## La₂MnCo₃ in No. 63
r2SCAN meta-GGA results
largest on-site spin moment (sphere-integrated): 3.46 μB
energy of the lowest competing magnetic order relative to the lowest altermagnetic order: -28 meV per magnetic atom

## K₄Re₂OCl₁₀ in No. 139
r²SCAN+rVV10 results
largest on-site spin moment (sphere-integrated): 1.05 μB

## Mn4Zn5 in I4/mmm
r2SCAN meta-GGA results
largest on-site spin moment (sphere-integrated): 3.74 μB
mean spin splitting ⟨ΔE_s⟩ of the filled bands (topmost 1 eV): 0.132 eV
mean spin-splitting energy over the first 1 eV of the unoccupied bands: 0.068 eV
max. current spin polarization P_max: 8 %
energy of the lowest competing magnetic order relative to the lowest altermagnetic order: 25 meV per magnetic atom

## CrNb₂Te₂Se₄ in No. 1
r²SCAN+rVV10 results
largest on-site spin moment (sphere-integrated): 2.81 μB

## CoGa₂Br₆Cl₂ in No. 12
r²SCAN+U+rVV10 results
largest on-site spin moment (sphere-integrated): 2.67 μB

## Sr3CuMnO6 in C2/c
r²SCAN+U results
largest on-site spin moment (sphere-integrated): 2.62 μB
mean spin splitting ⟨ΔE_s⟩ of the filled bands (topmost 1 eV): 0.021 eV
mean spin-splitting energy over the first 1 eV of the unoccupied bands: 0.027 eV
energy of the lowest competing magnetic order relative to the lowest altermagnetic order: 0.2 meV per magnetic atom

## Nb2FeB2 in P4/mbm
r2SCAN meta-GGA results
largest on-site spin moment (sphere-integrated): 2.34 μB
mean spin splitting ⟨ΔE_s⟩ of the filled bands (topmost 1 eV): 0.037 eV
mean spin-splitting energy over the first 1 eV of the unoccupied bands: 0.060 eV
max. current spin polarization P_max: 0.0 %
energy of the lowest competing magnetic order relative to the lowest altermagnetic order: 19 meV per magnetic atom

## V₂Ni₈As in No. 12
r2SCAN meta-GGA results
largest on-site spin moment (sphere-integrated): 0.51 μB

## Gd2HfS5 in Pnma
r2SCAN meta-GGA results
largest on-site spin moment (sphere-integrated): 6.99 μB
energy of the lowest competing magnetic order relative to the lowest altermagnetic order: -1.4 meV per magnetic atom

## LiMo₂(PO₄)₃ in No. 2
r²SCAN+U results
largest on-site spin moment (sphere-integrated): 1.11 μB

## ScTi₂Al₃ in No. 74
r2SCAN meta-GGA results
largest on-site spin moment (sphere-integrated): 0.96 μB

## Gd₂W₄O₁₅ in No. 14
r2SCAN meta-GGA results
largest on-site spin moment (sphere-integrated): 6.87 μB
energy of the lowest competing magnetic order relative to the lowest altermagnetic order: 0.0 meV per magnetic atom

## TiFeRh₆ in No. 123
r2SCAN meta-GGA results
largest on-site spin moment (sphere-integrated): 3.39 μB

## AgMgF₄ in No. 14
r2SCAN meta-GGA results
largest on-site spin moment (sphere-integrated): 0.57 μB
energy of the lowest competing magnetic order relative to the lowest altermagnetic order: -1.6 meV per magnetic atom

## Ni₃Sb₄O₆F₆ in No. 217
r²SCAN+U results
largest on-site spin moment (sphere-integrated): 1.73 μB

## LaMn₂Al₂C in No. 123
r2SCAN meta-GGA results
largest on-site spin moment (sphere-integrated): 2.76 μB
energy of the lowest competing magnetic order relative to the lowest altermagnetic order: -152 meV per magnetic atom

## Mo2CoPt in Pmmm
r2SCAN meta-GGA results
largest on-site spin moment (sphere-integrated): 1.58 μB

## NiZrF6 in R-3
r²SCAN+U results
largest on-site spin moment (sphere-integrated): 1.77 μB

## Sr₂FeAlO₅ in No. 36
r²SCAN+U results
largest on-site spin moment (sphere-integrated): 3.80 μB
energy of the lowest competing magnetic order relative to the lowest altermagnetic order: -9.8 meV per magnetic atom

## CuOF₂ in No. 12
r²SCAN+rVV10 results
largest on-site spin moment (sphere-integrated): 0.76 μB

## MnSc₂VO₆ in No. 1
r²SCAN+U results
largest on-site spin moment (sphere-integrated): 4.06 μB

## perovskite NaFeF₃
r²SCAN+U results
largest on-site spin moment (sphere-integrated): 3.44 μB
mean spin splitting ⟨ΔE_s⟩ of the filled bands (topmost 1 eV): 0.003 eV
mean spin-splitting energy over the first 1 eV of the unoccupied bands: 0.003 eV
energy of the lowest competing magnetic order relative to the lowest altermagnetic order: 3.7 meV per magnetic atom
experimental value: ordered moment = 4.246 μB (for Fe, 2 K, neutron powder diffraction)

## C₈H₂₄FeGe₄N₂S₁₀ in No. 82
r²SCAN+rVV10 results
largest on-site spin moment (sphere-integrated): 3.30 μB

## NbFe₄Pt₅ in No. 123
r2SCAN meta-GGA results
largest on-site spin moment (sphere-integrated): 3.31 μB